Computed values

HgAgNaGeSSe3 (space group P1), (010) biaxial strain, ε = -1% by PET-OMat-S (machine-learned potential) => lowest optical-branch frequency at the BZ center (negative for an imaginary mode) 25.25 1/cm
Sn2CdSe2Te (space group P3m1) by PET-MAD-S 1.6 (machine-learned potential) (remark: without LO-TO splitting) => maximum zone-center phonon frequency (no LO-TO splitting) 152 1/cm
Mo2N (dimolybdenum nitride) (space group P-31m) by r2SCAN meta-GGA => density of states N(E) averaged over approximately EF ± 0.2 eV 0.591 states/eV per atom
Hg2SnSiBi4 (space group I-4) by rSCAN => density of states N(E) averaged over approximately EF ± 0.4 eV 0.188 states/eV per atom
In4P3Bi (space group P-43m) by PBEsol+D3 => calculated electronic band gap 0.0 eV
SrCuSn3 (space group I4mm), on the lattice of SrCuGe3 by r2SCAN meta-GGA => room-temperature resistivity 12 μΩ-cm
Pt5IrNb2 (space group I4/mmm) by MACE-MPA-0 (machine-learned potential) => ΔEf -0.5 eV atom⁻¹
Ca2RbCl5 (space group Immm), 4.5 GPa by DFT (PBEsol) (remark: without LO-TO splitting) => maximum zone-center phonon frequency (no LO-TO splitting) 308 1/cm
HgAu2GeTe4 (space group I-42m) by HSE06 hybrid DFT => calculated electronic band gap 0.0 eV
AlBa2GeP (space group P2_1/m) by r2SCAN meta-GGA => lowest optical-branch frequency at the BZ center (negative for an imaginary mode) 12.82 1/cm
GaMn (space group P2_13) by PBEsol+SOC => magnetization M 1.4 μ_B/atom
Hg2SnTl2Te4 (space group C2/m) by r2SCAN meta-GGA => V/N 34 A^3/atom
ZrLiSe2 (space group P-3m1), +1.5% axial strain along [0001] at fixed cross-section by r2SCAN meta-GGA (remark: without LO-TO splitting) => maximum zone-center phonon frequency (no LO-TO splitting) 306 1/cm
TiSi2 (titanium disilicide) (space group P2_1/m) by r2SCAN meta-GGA => V/N 14 A^3/atom [observed: TiSi2 (Fddd): volume 14.14 Å³/atom (diffraction)]
Cu2Ga2Se3Te (space group C2) by DFT-LDA (remark: doubtful: it includes the strain energy of another functional's geometry) => ΔEf -0.4 eV atom⁻¹
SnGeSi4 (space group P3m1), under uniaxial strain of +0.8% in the [0001] direction by HSE06 hybrid DFT => ΔE vs. the undeformed cell 0.744 meV per atom, uniaxial normal stress (compression negative) 1.300 GPa
Ga3K3S3Te2Se (space group P31m) by r2SCAN+D3(BJ) (remark: without LO-TO splitting) => maximum zone-center phonon frequency (no LO-TO splitting) 315 1/cm
SnAl2Co2Si (space group Imma) by r2SCAN meta-GGA => magnetization M 0.2 μ_B/atom
Ir2MnGa (space group P4/mmm) by r2SCAN meta-GGA => calculated density 15.17 g cm⁻³, mean distance to the closest neighbouring atom 2.615 angstrom, lattice parameter a 3.036 angstrom, cell parameter along the c axis 6.047 angstrom, ⟨dNN⟩ (Mn site, 8-fold coordination) 2.647 angstrom
Sn2Ge4SiC (space group Fmm2), +2.4% axial strain along [001] at fixed cross-section by HSE06 hybrid DFT => calculated electronic band gap 0.0 eV
Nowotny–Juza lithium zinc nitride, under uniaxial strain of +1% in the [111] direction by PBEsol+D3 => lowest optical-branch frequency at the BZ center (negative for an imaginary mode) 370.5 1/cm
ordered AgTe0.25S1.75 (space group P1), (001) biaxial strain, ε = +1.2% by HSE06 hybrid DFT => calculated electronic band gap 2.3 eV
SnRbH (space group P2_1/m), in the unit cell of KSnH by PBEsol+SOC => lowest optical-branch frequency at the BZ center (negative for an imaginary mode) 64.56 1/cm
VTi2Si3 (space group Amm2), (100) biaxial strain, ε = +1.6% by r2SCAN meta-GGA (remark: without LO-TO splitting) => maximum zone-center phonon frequency (no LO-TO splitting) 410 1/cm